TbNi(SO4)(OH)3 (P212121): theory against experiment

Volume
- lab: 10.25 Å³/atom (223 K, diffraction)
- calculated, r2SCAN+U: 10.33 Å³/atom